Hf1 O6 Ta1 V2 (R3, #146) | DFT-r2SCAN (remark: not the ground state) | net magnetization: 0.50 μB per atom
Cu3 Fe1 S4 (I-42m, #121) | DFT-r2SCAN | net magnetization: 0.38 μB per atom
Co3 Ni1 Pt2 (P3m1, #156) | DFT (LDA) | net magnetization: 1.07 μB per atom
Cl6 Cr1 Cs2 Pb1 (Fm-3m, #225), antiferromagnetic order between adjacent (001) planes | DFT-HSE06 | net magnetization: 0.00 μB per atom
Cu1 F6 Rh1 (C2/m, #12), C2/m-ordered, unlike-pair fraction 100% | OFR2 | net magnetization: 0.25 μB per atom
Cr1 Ge1 Ir2 (Fm-3m, #225) | LDA (VWN) | net magnetization: 0.98 μB per atom
Cu3Au-type PtNi3, +1.5% [110] uniaxial strain | DFT-r2SCAN | net magnetization: 0.70 μB per atom [experimental value: unstrained PtNi3 (Cu3Au type, Pm-3m): saturation moment per atom 0.415 μB (0 K, ordered state)]
Co5 Ti3 (Cmmm, #65) | DFT-r2SCAN | net magnetization: 0.23 μB per atom
Fe3 Mn1 Ni3 Pt1 (Cm, #8), +3.6% shear deformation between [010] and [001] | DFT-HSE06 (remark: not the ground state) | net magnetization: 2.01 μB per atom
Sc2Fe17 (R-3m) | DFT-HSE06 | net magnetization: 2.29 μB per atom
As1 Ba1 Mn1 (P4/nmm, #129) | TASK | net magnetization: 1.25 μB per atom
FeRu7 (Fm-3m) | BEEF-vdW | net magnetization: 0.20 μB per atom
rutile-type NiF2 | DFT (LDA) | net magnetization: 0.00 μB per atom
Cu2MnSiSSe3 (Cm), on the lattice of Cu2CdSiSSe3 | DFT-r2SCAN | net magnetization: 0.62 μB per atom
Cr3 Mg1 S8 V1 (R3m, #160) | optB88-vdW | net magnetization: 0.69 μB per atom
Ga1 Mn2 Ru1 (P4/mmm, #123) | TM | net magnetization: 0.00 μB per atom [experimental value: Ga1 Mn2 Ru1 (C1b, F-43m): saturation moment per atom 0.1 μB (cubic film)]
Ag1 Er1 Pb1 (P-62m, #189) | DFT-PBEsol | net magnetization: 0.85 μB per atom
Cr1 N6 Zr5 (C2/m, #12) | DFT-HSE06 (remark: not the ground state) | net magnetization: 0.24 μB per atom
Mg2RuFeO6 (R3), R3 order with 77% unlike pairs | DFT-r2SCAN (remark: doubtful) | net magnetization: 0.50 μB per atom
Mn1 Pd2 Pt9 (P4/mmm, #123), lattice parameters set to MnCo2Pt9 values | DFT-HSE06 (remark: doubtful) | net magnetization: 0.80 μB per atom
Co1 Pt3 (P4/nmm, #129) | r²SCAN-L | net magnetization: 0.57 μB per atom [experimental value: Co0.25Pt0.75 (Pm-3m): saturation moment per atom 0.61 μB]
Fe3Ni5 (P4/mmm), at 3 GPa | DFT-r2SCAN | net magnetization: 1.46 μB per atom
RuFe2ZnC (P4/mmm), at 15 GPa | BLYP | net magnetization: 0.78 μB per atom
Co1 Pt2 (Immm, #71), ferromagnetic alignment | DFT-r2SCAN | net magnetization: 0.92 μB per atom
Sr2LuFeO6 (Fm-3m) | r²SCAN50 | net magnetization: 0.30 μB per atom
Co1 O7 S2 (P-1, #2) | DFT-HSE06 | net magnetization: 0.30 μB per atom
Co2 Ga1 Sc3 (P4/mmm, #123), antiferromagnetic order between adjacent (100) planes | BEEF-vdW | net magnetization: 0.00 μB per atom
MnFe2Si (Fm-3m) | DFT (LDA) | net magnetization: 0.75 μB per atom [experimental value: saturation moment per atom 0.525 μB (magnetization)]
Br12 Os1 S2 (C2/m, #12), at a pressure of 1 GPa | r²SCAN+rVV10 | net magnetization: 0.13 μB per atom
Ag1 Mn1 Se4 Sn1 Zn1 (C2, #5), moments aligned ↑↑↓ | DFT (LDA) | net magnetization: 0.16 μB per atom
Co1 Mo1 Ti1 W1 (Imm2, #44), +0.5% [010] uniaxial strain | DFT-HSE06 | net magnetization: 0.39 μB per atom
L12 FePt3 (Pm-3m), at 10 GPa | DFT-r2SCAN (remark: not the ground state) | net magnetization: 1.15 μB per atom [experimental value: Fe0.25Pt0.75 (alloy, Fm-3m) at ambient pressure: saturation moment per atom 0.94 μB (4.2 K, magnetization)]